First-principles data

GGA-PBEsol run on PtCu2 (space group P21/m), (010) surface, 6.7 Å film finished: electron work function = 4.73 eV
r2SCAN+D3(BJ)-ATM run on corundum V2O3 (space group R-3c) (remark: doubtful: the result may owe much to the strain of another method's geometry) finished: spin polarisation in the vicinity of the Fermi level = 87.26 %, largest atomic spin magnetic moment = 1.495 μB; vs measured: ordered moment = 1.2 μB (for V)
rev-vdW-DF2 run on tetragonal WCrO6 (space group #85) finished: atomic volume = 12.9 Å³/atom
HSE run on CaBe2As2 (space group P-3m1), (11-20) surface, 7.6 Å film finished: ionization energy = 4.43 eV
GGA-PBEsol run on BeAlB (space group F-43m), (110) surface, 8.7 Å film finished: electron work function = 4.63 eV
GGA-PBEsol run on orthorhombic MgNb2O5 (space group #63), (001) slab, 9.8 Å film finished: electron affinity = 4.22 eV
HSE06@PBE run on GaP, (110) film, about 12 Å thick finished: calculated band gap = 1.86 eV
GGA-PBE run on NiTiCl6 (space group R3), sheet, 2 layers finished: ionization energy = 6.91 eV
GGA-PBE run on trigonal InAlN2 (space group #156), Hg-on-Al substitution (Hg_Al) (site 1 of 3), 1 in 9 (remark: doubtful) finished: net spin magnetisation per cell = 0.500 μB, largest atomic spin magnetic moment = 0.045 μB
LAK run on tetragonal Sc2InGaN4 (space group #139) (remark: doubtful: it includes the strain energy of another functional's geometry) finished: formation energy = -1.01 eV/atom
r²SCAN run on tetragonal ZrCuSiAs (space group #129), (100) slab, 7.3 Å film finished: electron work function = 4.60 eV
LDA run on zinc-blende gallium mononitride, (110) slab, 6.4 Å film finished: electron affinity = 4.53 eV; vs measured: GaN (wurtzite, P63mc): electron affinity = 4.2 eV
GGA-PBE run on orthorhombic SnGeO4 (space group #65), (010) slab, 13.1 Å film (remark: doubtful: it includes the strain energy of another functional's geometry) finished: surface energy = 0.88 J m⁻²
PBE0@PBE run on 10H-PbI2 (space group P3m1), sheet, 3 layers finished: calculated band gap = 3.70 eV; vs measured: PbI2 (R-3m): band gap = 2.98 eV (film, 1 layer, scanning tunnelling spectroscopy)
optB88-vdW run on Sc6GaTe2 (space group P-62m), neutral Te vacancy, 27-atom cell finished: DOS near EF (about ±0.4 eV) = 1.221 states/eV per atom
HSE06@PBE run on ZrGe2Si3N8 (space group Pm) finished: calculated band gap = 3.91 eV
r2SCAN+D3(BJ)-ATM run on tetragonal perovskite strontium zirconium trioxide finished: atomic volume = 13.8 Å³/atom; vs measured: SrZrO3 (Pnma): volume = 13.79 Å³/atom (diffraction)
GGA-PBE run on rhombohedral ZnAl6 (space group #166), neutral vacancy on the Al sublattice (V_Al) (site 1 of 3), 28-atom cell finished: average outward displacement of the defect's nearest neighbors = -0.036 Å, maximum host-atom displacement Δr_max = 0.082 Å
GGA-PBE run on rock-salt BaTe (space group Fm-3m), (110) surface, 19.7 Å film finished: calculated band gap = 1.87 eV
GGA-PBE run on orthorhombic NbTiGe2 (space group #65), (010) slab, 9.5 Å film finished: DOS near EF (about ±0.2 eV) = 0.697 states/eV per atom
GGA-PBEsol run on monoclinic GeSi2O6 (space group #5), Bi-on-Si substitution (Bi_Si), 1 in 8 finished: net spin magnetisation per cell = 1 μB, largest atomic spin magnetic moment = 0.278 μB
GGA-PBEsol run on monoclinic Cu3In2AlO6 (space group #12) finished: softest optical mode frequency at q = 0 (negative if unstable) = 81.03 1/cm
PBE+D3(BJ) run on CuPt-type InGaAs2, Sn-on-In substitution (Sn_In), 1 in 7 (remark: doubtful: it includes the strain energy of another functional's geometry) finished: substitutional energy = 0.77 eV
GGA-PBE run on GeSi3 (space group R3m), (11-20) surface, 7.8 Å film, hydrogen-capped finished: electron affinity = 3.36 eV
rev-vdW-DF2 run on VCo3 (space group I4/mmm), (100) surface, 6.9 Å film (remark: doubtful) finished: net spin moment = 0.51 μ_B/atom
RPBE run on strontium dihydride, (111) surface slab, about 10 Å thick finished: electron affinity = 2.01 eV
PET-OMAD-S (machine-learned potential) run on ZrSnTe4 (space group P2/m), neutral Te-on-Sn antisite, 24-atom cell, from the pure elements (remark: doubtful: it includes the strain energy of another functional's geometry) finished: E_f = 0.60 eV
GGA-PBEsol run on monoclinic yttrium orthotantalate (space group #4), (001) slab, 5.3 Å film finished: ionization energy = 3.58 eV
LDA run on monoclinic Ge2Si4C (space group #8) finished: unit cell dimension a = 12.13 Å, unit-cell edge length b = 3.632 Å, unit cell dimension c = 10.91 Å
GGA-PBE run on rhombohedral InGaAl2O6 (space group #146), W-on-In substitution (W_In), 1 in 4 finished: unit cell dimension a = 5.070 Å, unit cell dimension c = 13.49 Å, average bond length at the dopant site (6 nearest neighbors) = 2.127 Å, relative change in volume per atom = 0.018 %
GGA-PBEsol run on In5GaTe3Se3, two-dimensional (2D) nanosheet finished: ionization energy = 5.62 eV
GGA-PBEsol run on alpha-Ti (space group P63/mmc), (0001) surface, 18.6 Å film finished: DOS near EF (about ±0.2 eV) = 1.389 states/eV per atom